DFT results

formula  space group  case  functional  theoretical smallest valence-to-conduction band gap at the same k-point [eV]  measured
SnTiBa2O6  Pmm2  (001) biaxial strain, ε∥ = +2%, ε⊥ = 0  WC  1.800  -
ordered CuGa0.5Al0.5O2  C2/m  -  PBE+D3(BJ)  1.314  -
HfSnO4  I41/a  at 4 GPa  HSE06@PBE  5.003  -
ordered In0.5Al0.5P0.5Sb0.5  Pmm2  +2.4% [001] uniaxial strain, lateral dimensions fixed  HSE06@PBE  0.729  -
Al2GaYN4  P-42m  shear strain of +3.6% between the [110] and [001] directions  HSE06@PBE  3.728  -
cubic TiSrO3  Pm-3m  cell parameters taken from BaTiO3  GW (G0W0@PBEsol)  3.555  unstrained TiSrO3 (perovskite, Pm-3m): smallest direct gap = 3.75 eV (ellipsometry)
PtTe2  -  sheet, +4% biaxial strain in its plane  HSE06@PBE  0.955  -
TaAlBa2O6  P4/mmm  (100) biaxial strain, ε∥ = +2%, ε⊥ = 0  HSE06@PBE  3.254  -
Ga2MgGeN4  I-4  (001) biaxial strain, ε∥ = +1.5%, ε⊥ = 0  HSE06@PBE  3.023  -
ordered GeS0.25Se0.75  Pmm2  1.5 GPa  DFT (LDA)  0.536  -
ordered Mg0.5Zn0.5O  P3m1  -  mBJ  3.352  Mg0.5Zn0.5O (alloy, P63mc): band gap = 4.5 eV (film)
wurtzite GaN  -  -  PW91  1.950  band gap = 3.42 eV (wurtzite)